Computed values

Compound, Space group, System, Theory, Remark, Result, measured
Pd3Co, #166, at 10 gigapascals, OFR2, -, magnetization M 0.7 μB per atom, "Pd3Co (phase not stated) at ambient pressure: saturation moment per atom 0.85 μB (extrapolated to 0 K and infinite field, magnetic induction)"
WGeO4, #52, "+2% biaxial strain in (001), no Poisson relaxation", DFT (r2SCAN), -, "elastic strain energy 6.380 meV per atom; average in-plane normal stress (+ tensile, − compressive) 4.134 GPa", -
YPt2Si, P63/mmc, -, PET-OMat-S (machine-learned potential), -, isotropic shear modulus μ (Hill approximation) 50.02 GPa; VRH-averaged elastic modulus E 133.6 GPa; elastic stiffness constant C11 224.8 GPa; elastic stiffness constant C12 149.9 GPa; elastic stiffness constant C13 83.27 GPa; elastic stiffness constant C33 171.5 GPa, -
BiTeS, C2/m, "+2% biaxial strain in the (001) plane, other dimensions held", hybrid DFT (HSE06), -, calculated band gap 0.0 eV, -
Ti6O, P-31m, "+2% uniaxial strain along [0001], other dimensions held", DFT (PBEsol), -, "near-Fermi-level density of states (DOS, window half-width ≈ 0.2 eV) 0.791 states/eV per atom; elastic strain energy 5.072 meV per atom; uniaxial tensile stress (negative in compression) 5.193 GPa", -
Nb4Ti, #87, at 3 gigapascals, PET-OMat-S (machine-learned potential), -, average volume per atom 18 Å3/atom, -
GaBN2, #115, uniaxial strain ε = -1% along [110], PET-MAD-S 1.6+D3(BJ) (machine-learned potential), -, average volume per atom 8 Å3/atom, -
SnO, #31, -, DFT (r2SCAN), -, hole eff. mass (directional harmonic avg.) 0.721 m_e, -
NiCaSi2, #194, uniaxial strain ε = -1% along [0001], DFT (r2SCAN), -, mean transverse strain ε_trans 0.118 %, -
TaZr5, #189, -, DFT (r2SCAN), -, E_f 0.1 eV atom⁻¹, -
NiK4O4, #12, at the lattice parameters of Rb4NiO4, DFT (PBEsol), -, "near-Fermi-level density of states (DOS, window half-width ≈ 0.2 eV) 1.019 states/eV per atom; spin polarization ratio near the Fermi energy -99.60 %; highest spin moment of any atom 0.827 Bohr magnetons", -
HfC, Fm-3m, on the lattice of TiC, SCAN, -, "near-Fermi-level density of states (DOS, window half-width ≈ 0.2 eV) 0.115 states/eV per atom", -
In4NaI5, #166, -, hybrid DFT (HSE06), -, average volume per atom 42 Å3/atom, -
Sn5S3Se6Te, #156, -, rev-vdW-DF2, -, "near-Fermi-level density of states (DOS, window half-width ≈ 0.4 eV) 0.182 states/eV per atom", -
In2SnGeGa2Se6, #38, -, PET-OMat-S (machine-learned potential), -, min. optical phonon freq. at Γ (imag. as negative) -78.20 cm^-1, -
Ga2InZnBa, #44, -, hybrid DFT (HSE06), -, average volume per atom 24 Å3/atom, -
Ag2CaS2, #164, at 20 gigapascals, hybrid DFT (HSE06), -, conduction-band effective mass 0.24 m_e, -
Ga2AgS3Cl, #8, -, DFT (PBEsol), -, calculated min. direct gap 1.202 eV, -
NiAs-type TiSb, -, -, DFT (r2SCAN), -, average volume per atom 22 Å3/atom, volume 22.91 Å³/atom (diffraction)
TaMn2Ga, Fm-3m, -, DFT (r2SCAN), -, elastic stiffness constant C12 94.53 GPa; elastic stiffness constant C44 98.37 GPa; highest spin moment of any atom 3.168 Bohr magnetons; Poisson's ratio from the Hill-averaged bulk and shear moduli 0.274; longitudinal acoustic velocity (polycrystalline average) 4.349 km s⁻¹; transverse acoustic velocity vT in polycrystalline form 2.425 km s⁻¹, -
C5H4N2O3Se2, P-1, at 2 GPa, evGW0@PBEsol, -, calculated band gap 3.9 eV, -
C2GeSi, R3m, at 2 GPa, r2SCAN+rVV10, -, average volume per atom 12 Å3/atom, -
WPd3Se5, #146, -, DFT (r2SCAN), -, E_f 0.0 eV atom⁻¹, -
HfCs2F4Br2, #12, -, DFT (PBEsol), doubtful, hole eff. mass (directional harmonic avg.) 3.523 m_e; longitudinal acoustic velocity (polycrystalline average) 2.078 km s⁻¹, -